Calculated properties

## SbScSe$_2$Te, two-dimensional (2D) nanosheet
PBEsol results
unit cell dimension a: 3.979 Å
mean nearest-neighbor separation: 2.789 Å
distance between the outermost atomic planes: 6.715 Å

## PrN (space group Fm-3m)
PBE results
unit cell dimension a: 5.070 Å
mass density: 7.895 g/cm^3
mean nearest-neighbor separation: 2.535 Å
experimental value: a = 5.16 Å (NaCl type, 298 K), density = 7.49 g/cm³ (cubic, theoretical (fully dense) density)

## LiMnF$_3$ (space group P2$_1$3, no. 198)
PBEsol results
remark: not the ground state
unit cell dimension a: 6.094 Å
mass density: 3.489 g/cm^3
mean nearest-neighbor separation: 1.961 Å

## Pd$_2$Zn (space group Cmcm, no. 63), at 8 GPa
PBEsol results
unit cell dimension a: 3.599 Å
lattice parameter b: 11.43 Å
c lattice constant: 3.952 Å
mass density: 11.37 g/cm^3
mean nearest-neighbor separation: 2.575 Å
average Zn-site bond length (12 nearest neighbors): 2.678 Å

## WCl$_2$Br$_2$ (space group Cm, no. 8), at 3 GPa
PBE+D3(BJ) results
unit cell dimension a: 11.46 Å
lattice parameter b: 6.546 Å
c lattice constant: 8.110 Å
mass density: 6.078 g/cm^3
mean nearest-neighbor separation: 2.405 Å
average W-site bond length (6 nearest neighbors): 2.451 Å

## Ca3NiTa2O9 (space group P-3m1)
PBE+U results
unit cell dimension a: 5.616 Å
c lattice constant: 6.930 Å

## Hf$_3$Ti$_2$N$_5$ (space group R-3m, no. 166)
PBE results
unit cell dimension a: 3.141 Å
c lattice constant: 38.21 Å
mass density: 10.70 g/cm^3
mean nearest-neighbor separation: 2.206 Å
minimum first-shell coordination distance d$_{min}$ of Ti: 2.151 Å
d$_{max}$ from Ti to its first coordination shell: 2.205 Å

## LaLuO$_3$ (space group P3m1, no. 156), -0.8% uniaxial strain along [0001]
PBE results
unit cell dimension a: 3.771 Å
c lattice constant: 5.948 Å
mass density: 8.204 g/cm^3
d$_{max}$ from O to its first coordination shell: 3.114 Å
⟨ε$_⊥$⟩: 0.182 %

## Zn2SSe (space group Pmn21), -0.8% biaxial strain in the (010) plane
r2SCAN results
unit cell dimension a: 3.869 Å
lattice parameter b: 6.809 Å
c lattice constant: 6.351 Å
mass density: 4.799 g/cm^3
mean nearest-neighbor separation: 2.356 Å
minimum first-shell coordination distance d$_{min}$ of Zn: 2.330 Å

## ZrTa$_2$W$_3$C$_6$ (space group Cm, no. 8)
PBE results
unit cell dimension a: 16.38 Å
lattice parameter b: 3.146 Å
c lattice constant: 5.479 Å
mass density: 13.39 g/cm^3
mean nearest-neighbor separation: 2.170 Å
∠(a, c) of the conventional cell: 109.0 degrees

## Ag$_{12}$Sn$_3$Sb (space group Pmm2, no. 25), -0.8% uniaxial strain along [001]
r2SCAN results
unit cell dimension a: 4.819 Å
lattice parameter b: 6.081 Å
c lattice constant: 10.34 Å
mass density: 9.709 g/cm^3
mean nearest-neighbor separation: 2.949 Å
minimum first-shell coordination distance d$_{min}$ of Sn: 2.943 Å

## TiSiN$_2$O (space group P2$_1$, no. 4), +3% biaxial strain in the (001) plane
r2SCAN results
unit cell dimension a: 5.753 Å
lattice parameter b: 5.171 Å
c lattice constant: 5.533 Å
mass density: 2.752 g/cm^3
mean nearest-neighbor separation: 1.721 Å
minimum first-shell coordination distance d$_{min}$ of Si: 1.642 Å

## rock-salt LiCl (space group Fm-3m, no. 225)
r2SCAN results
unit cell dimension a: 5.117 Å
mass density: 2.101 g/cm^3
experimental value: a = 5.14 Å (298 K), density = 2.07 g/cm³ (rock-salt)

## Sc$_2$GaAlO$_6$ (space group Cm, no. 8)
PBEsol results
unit cell dimension a: 11.76 Å
lattice parameter b: 3.054 Å
c lattice constant: 6.362 Å
mass density: 4.291 g/cm^3
mean nearest-neighbor separation: 1.923 Å
∠(a, c) of the conventional cell: 106.9 degrees

## Sc$_3$Co$_2$Si$_3$ (space group Cmcm, no. 63), at 2.5 GPa
PBEsol results
unit cell dimension a: 3.872 Å
lattice parameter b: 9.782 Å
c lattice constant: 12.62 Å
mass density: 4.684 g/cm^3
mean nearest-neighbor separation: 2.435 Å
minimum first-shell coordination distance d$_{min}$ of Si: 2.244 Å

## Cr$_5$P$_4$I$_4$ (space group P3m1, no. 156)
PBEsol results
unit cell dimension a: 7.282 Å
c lattice constant: 5.868 Å
mass density: 5.494 g/cm^3
mean nearest-neighbor separation: 2.449 Å
minimum first-shell coordination distance d$_{min}$ of Cr: 2.308 Å
d$_{max}$ from Cr to its first coordination shell: 2.752 Å

## Ba$_2$ZnS$_3$ (space group Pnma, no. 62), -0.5% biaxial strain in the (001) plane
PBE results
unit cell dimension a: 12.11 Å
lattice parameter b: 4.237 Å
c lattice constant: 12.79 Å
mass density: 4.416 g/cm^3
mean nearest-neighbor separation: 2.647 Å
minimum first-shell coordination distance d$_{min}$ of Zn: 2.333 Å
experimental value: Ba2ZnS3 (Pnma): a = 12.05, b = 4.21, c = 12.65 Å (diffraction, on the paper's own axes); unstrained Ba2ZnS3 (orthorhombic, Pnma): density = 4.52 g/cm³ (calculated from lattice parameters)

## gamma-SnF$_2$ (space group P4$_1$2$_1$2, no. 92), +1% biaxial strain in the (001) plane
PBEsol results
unit cell dimension a: 5.101 Å
c lattice constant: 8.139 Å
mass density: 4.915 g/cm^3
mean nearest-neighbor separation: 2.126 Å
minimum first-shell coordination distance d$_{min}$ of Sn: 2.126 Å
d$_{max}$ from Sn to its first coordination shell: 2.332 Å
experimental value: unstrained SnF2 (C2/c): density = 4.85 g/cm³ (293 K)

## δ-NbN, at 4.5 GPa
PBEsol results
unit cell dimension a: 4.352 Å
mass density: 8.613 g/cm^3
mean nearest-neighbor separation: 2.176 Å
minimum first-shell coordination distance d$_{min}$ of N: 2.176 Å
d$_{max}$ from N to its first coordination shell: 2.176 Å
volumetric change: -1.295 %
experimental value: NbN (fcc, Fm-3m) at ambient pressure: a = 4.388 Å, density = 8.41 g/cm³ (from lattice parameter)

## EuLa$_3$Rh$_2$Al$_{14}$ (space group Imm2, no. 44)
PBE+U results
unit cell dimension a: 6.155 Å
lattice parameter b: 6.160 Å
c lattice constant: 22.03 Å

## K$_2$LiVS$_4$ (space group Fddd, no. 70), +2% biaxial strain in the (001) plane
PBEsol results
unit cell dimension a: 5.879 Å
lattice parameter b: 12.84 Å
c lattice constant: 21.67 Å
mass density: 2.147 g/cm^3
mean nearest-neighbor separation: 2.455 Å
minimum first-shell coordination distance d$_{min}$ of V: 2.150 Å

## Sn$_3$CGe$_2$ (space group I-4m2, no. 119), +1.5% uniaxial strain along [110]
PBEsol results
unit cell dimension a: 4.069 Å
c lattice constant: 17.33 Å
mass density: 5.946 g/cm^3
mean nearest-neighbor separation: 2.455 Å
minimum first-shell coordination distance d$_{min}$ of Ge: 2.587 Å
d$_{max}$ from Ge to its first coordination shell: 2.596 Å

## Zr2NbO6 (space group P-3m1), +2% biaxial strain in the (0001) plane
PBE results
unit cell dimension a: 3.654 Å
c lattice constant: 8.550 Å
mass density: 6.239 g/cm^3
mean nearest-neighbor separation: 2.166 Å
minimum first-shell coordination distance d$_{min}$ of Nb: 2.118 Å
d$_{max}$ from Nb to its first coordination shell: 2.200 Å

## spinel NiIn$_2$S$_4$
PBEsol results
unit cell dimension a: 10.37 Å
mass density: 4.963 g/cm^3
mean nearest-neighbor separation: 2.325 Å
experimental value: a = 10.464 Å (spinel), density = 4.8 g/cm³ (inverse spinel)